First-principles data

hexagonal La2O2S (P-3m1), +4.5% biaxial strain in the (0001) plane by DFT (r2SCAN) → lowest optical phonon at the zone centre (negative if imaginary) 96.91 cm⁻¹
MoRhCoCu (F4̄3m) by SCAN (remark: not the ground state) → density of states within about 0.2 eV of the Fermi level 0.659 states/eV per atom, mean Fermi velocity 2.513 10⁵ m/s, spin polarisation near the Fermi level 67.89 %, largest spin moment on one atom 1.474 μB
C30H10F6N2O4S2 (P21/c), at 2 GPa by MACE-MPA-0+D3(BJ) (machine-learned potential) → volume 10.2 Å³ per atom [lab value: C30H10F6N2O4S2 (P21/c) at ambient pressure: volume 11.15 Å³/atom (296 K, diffraction)]
Pt₅Cu₇ (Cmmm) by HSE12s → volume 13.5 Å³ per atom
Sc₃FeSe₆ (R3̄) by DFT (r2SCAN) → volume 23.9 Å³ per atom
Y₂Co₂CIn₂ (C2/m), at 2.5 GPa by DFT (r2SCAN) → theoretical band gap 0.00 eV
ordered InBr₀.₈I₀.₂ (C2/m), +2.4% shear strain between [001] and [010] by WC → theoretical band gap 0.90 eV
AgCdAlTe₃ (Cm), +1.6% biaxial strain in the (001) plane, other dimensions held by DFT (LDA) (remark: doubtful: the gap is so narrow that the bands may be inverted) → mean electron effective mass 0.06 electron masses
C14H24Si2 (C2/m), at 0.5 GPa by r2SCAN+rVV10 → theoretical smallest direct gap 4.839 eV
ordered ZnGeAs₀.₅PSb₀.₅ (P1) by DFT-PBEsol → volume 22.3 Å³ per atom
V₇Ag (Im3̄m) by DFT (r2SCAN) → theoretical band gap 0.00 eV
BaYMn₄P₄ (P4/mmm), at 3 GPa by DFT (LDA) (remark: doubtful) → magnetocrystalline anisotropy (positive for an easy axis) -0.004 meV/atom, magnetocrystalline anisotropy per volume (positive for an easy axis) -0.042 MJ/m³, orbital moment of the most magnetic element 0.005 μB
Ta₂WVSe₈ (P3m1), on the lattice of Ta2WVS8 by r2SCAN+rVV10 (remark: doubtful: the cells may be in different spin or electronic states, so their differences needn't come from the stated change) → density of states within about 0.4 eV of the Fermi level 0.323 states/eV per atom, spin polarisation near the Fermi level -13.27 %
TlAlF₆ (R3̄) by hybrid DFT (HSE06) → theoretical band gap 5.49 eV
C14H8AuP6O2 (P-1), at 3 GPa by r2SCAN+D3(BJ) → volume 11.2 Å³ per atom
Co₂PdCu₂ (C2/m), spins parallel by DFT-PBEsol → largest spin moment on one atom 1.646 μB, density of states within about 0.4 eV of the Fermi level 0.878 states/eV per atom, spin polarisation near the Fermi level -61.16 %
NaCuCoTeSe (P3m1) by SOGGA → density of states within about 0.4 eV of the Fermi level 0.852 states/eV per atom, spin polarisation near the Fermi level -37.36 %, largest spin moment on one atom 1.663 μB
K3Cd2F7 (I4/mmm), on the lattice of K3Zn2F7 by hybrid DFT (HSE06) → theoretical smallest direct gap 7.113 eV, median energy of the optical transitions 17.63 eV
ScIn3S6 (R32), R32 order with 38% unlike pairs by DFT-PBEsol → formation energy -0.90 eV per atom
manganese silicon nitride (R3̄m) by DFT-PBEsol (remark: not the ground state) → volume 9.7 Å³ per atom [lab value: MnSiN2 (Pna21): volume 10.83 Å³/atom (diffraction)]
NaFeAlH₆ (P312), -1.5% biaxial strain in the (0001) plane by DFT (LDA) → theoretical smallest direct gap 1.026 eV
cubic perovskite SrNbO₃ (Pm3̄m), at 15 GPa by optB86b-vdW → theoretical band gap 0.00 eV
Hf2ZrN2 (R3m), at 10 GPa by DFT (LDA) → density of states within about 0.2 eV of the Fermi level 0.446 states/eV per atom
RhCo2Fe9 (P4/mmm) by DFT-PBEsol → density 9.838 g/cm³, mean distance to the nearest neighbour 2.405 Å, lattice constant a 3.442 Å, lattice constant c 10.30 Å, mean distance from the Fe site to its 12 nearest neighbours 2.432 Å